InRbCs$_2$F$_6$ (Fm$\bar{3}$m)
functional: SOGGA
computed direct band gap: 5.617 eV

C$_{14}$H$_{12}$O$_8$S$_4$ (P$\bar{1}$), [100] axis strained uniaxially by +3.6%
functional: HSE06+D3(BJ)
computed direct band gap: 1.697 eV

orthorhombic ZnCu$_2$SiS$_4$, [010] axis strained uniaxially by +1.5%
functional: r2SCAN0
computed direct band gap: 3.713 eV
experimental value: unstrained ZnCu2SiS4 (wurtz-stannite, Pmn21): smallest direct gap = 3.48 eV (single crystal, E parallel to c, extrapolated to 0 K, piezoreflectance)

PtNi$_3$Ti$_3$As$_4$ (Cm)
functional: evGW0@r2SCAN
computed direct band gap: 1.226 eV

Kr (Fm$\bar{3}$m), pressure: 6 GPa
functional: DFT-LDA
computed direct band gap: 7.091 eV
experimental value: Kr (solid, Fm-3m) at ambient pressure: band gap = 11.6 eV (single crystal)

H$_4$SnNBr$_3$ (R3)
functional: rMGGAC
computed direct band gap: 2.726 eV

Zn$_4$HgMg$_3$S$_8$ (P3m1)
functional: HSE
computed direct band gap: 2.221 eV
directionally averaged hole effective mass (harmonic mean): 0.593 m_0

Na$_2$CsAs (Fm$\bar{3}$m)
functional: HSE
computed direct band gap: 1.187 eV

CuAu-ordered Ga$_2$PAs (P$\bar{4}$m2)
functional: HSE
computed direct band gap: 1.791 eV
experimental value: GaP0.5As0.5 (alloy, F-43m): smallest direct gap = 2.04 eV (polycrystal, 1e+17 carriers per cm³, 300 K, electroreflectance)

TiZrO$_4$ (Pmmm)
functional: HSEsol
computed direct band gap: 3.324 eV
experimental value: TiZrO4 (alloy, Pbcn): band gap = 3.65 eV (diffuse reflectance at room temperature)

Bi$_2$Ba$_5$O$_2$ (P4/mmm)
functional: GGA-PBEsol
remark: doubtful: the gap is so narrow that the bands may be crossed or inverted
computed direct band gap: 0.113 eV

C6Cl2P2S4 (P21/c)
functional: r2SCAN+D3(BJ)
computed direct band gap: 0.737 eV